Within PET-OMat-S (machine-learned potential), Fe2PtPdNi4 in Pmmm is found to have a softest optical mode frequency at q = 0 (negative if unstable) of 100.4 1/cm.

TaNb$_{3}$V$_{2}$C$_{3}$ in Cm, monoclinic was studied in MACE-MPA-0 (machine-learned potential), where its softest optical mode frequency at q = 0 (negative if unstable) equals 104.8 1/cm.

Within DFT (PBE), Si2GeSn in P-4m2 is found to have a mean atomic volume of 25 Å^3/atom.

As measured, CoFe (Pm-3m) has a volume of 11.66 Å³/atom (diffraction). Within MACE-MPA-0 (machine-learned potential), CoFe in R-3m is found to have a mean atomic volume of 12 Å^3/atom.